{"formula": "Ti2Mo2Al", "sg": "R-3m", "xc": "r²SCAN", "ΔEf [eV/atom]": -0.18}
{"formula": "BeCd7SnSi7As12P4", "sg": "P1", "xc": "B3LYP", "average volume per atom [Å^3/atom]": 24.1}
{"formula": "LiCa2CeSeS3", "sg": "Pnma", "xc": "r²SCAN", "average volume per atom [Å^3/atom]": 23.9}
{"formula": "M'-type TmTaO₄", "xc": "HSE", "remark": "4f levels left out", "computed band gap [eV]": 5.81}
{"formula": "ScHfC₂", "sg": "No. 166", "xc": "r²SCAN", "magnetic moment per atom [μ_B/atom]": 0.00}
{"formula": "NiSO₄", "sg": "No. 63", "experiment": "formation enthalpy = -891 kJ/mol", "xc": "r²SCAN", "ΔEf [eV/atom]": -1.41}
{"formula": "AcCdAsSe", "sg": "No. 59", "xc": "r²SCAN", "r2SCAN-calculated ε_inf": 9.06}
{"formula": "Hf₄TiN₄", "sg": "No. 87", "xc": "r²SCAN", "remark": "the magnetic order is undecided", "magnetic moment per atom [μ_B/atom]": 0.00}
{"formula": "D03 Ta₃W(111) surface", "xc": "r²SCAN", "surface energy σ [J m⁻²]": 3.16}
{"formula": "Ba₃Ge₄Se", "sg": "No. 62", "xc": "r2SCAN+rVV10", "magnetic moment per atom [μ_B/atom]": 0.00}
{"formula": "Na₃PtAg₂Sn₃", "sg": "No. 189", "xc": "r²SCAN", "ΔEf [eV/atom]": -0.28}
{"formula": "Be₄CrN₄", "sg": "No. 186", "xc": "r²SCAN", "average volume per atom [Å^3/atom]": 7.2}
{"formula": "Li₃InV₂O₈", "sg": "No. 212", "xc": "r²SCAN", "mass density [g cm⁻³]": 4.16, "energy relative to competing phases [meV atom⁻¹]": 24, "cohesive energy per atom [eV/atom]": 5.21}
{"formula": "RbSc₁₅O₄", "sg": "No. 164", "xc": "r²SCAN", "remark": "the magnetic order is undecided", "magnetic moment per atom [μ_B/atom]": 0.40}
{"formula": "InAlOTe₂", "sg": "No. 8", "xc": "r2SCAN+rVV10", "average volume per atom [Å^3/atom]": 29.5}
{"formula": "MgZrNi₃ZnSb₃", "sg": "No. 8", "case": "compare: mixture", "xc": "GGA-PBEsol", "V_PBEsol [Å^3/atom]": 17.98, "PBEsol formation energy [eV/atom]": -0.482}
{"formula": "Rh2O3(II)-type Cr₂O₃", "experiment": "Cr2O3 (R-3c): volume = 9.64 Å³/atom (298 K, diffraction)", "xc": "r²SCAN", "average volume per atom [Å^3/atom]": 9.3}
{"formula": "BaSrZnTeO₆(111) surface", "sg": "No. 216", "case": "against: water", "xc": "r2SCAN+rVV10", "remark": "from the mean of two faces 0.5 eV apart; about 1.4 eV more on a face of like energy; the crystal distorts in a learned potential", "semilocal ionisation potential IP = E_vac − EV [eV]": 5.26, "semi-local DFT electron affinity (EA) [eV]": 3.37}
{"formula": "Ag₃In₄O₈", "sg": "No. 166", "case": "neutral vacancy on the oxygen sublattice", "xc": "r²SCAN", "total magnetic moment difference (cell with one vacancy minus perfect cell) [μ_B]": 0.00}
{"formula": "TiVGaC", "sg": "No. 186", "case": "neutral vacancy on the carbon sublattice, in the carbon-rich limit", "xc": "r²SCAN", "formation energy E_f [eV]": 3.23}
{"formula": "Ga₃W₂S₇", "sg": "No. 174", "xc": "HSE06+D3", "computed band gap [eV]": 1.99}
{"formula": "ZnH(OH)", "sg": "No. 4", "case": "(111) slab", "xc": "r2SCAN+rVV10", "surface energy σ [J m⁻²]": 0.67}
{"formula": "TiTaFe₄Al₂", "sg": "No. 123", "xc": "OFR2", "average volume per atom [Å^3/atom]": 12.4}
{"formula": "Ba₅Bi₂O₂", "sg": "No. 62", "xc": "HSE", "computed lowest direct bandgap [eV]": 1.49, "computed energy gap including spin-orbit interaction [eV]": 0.98}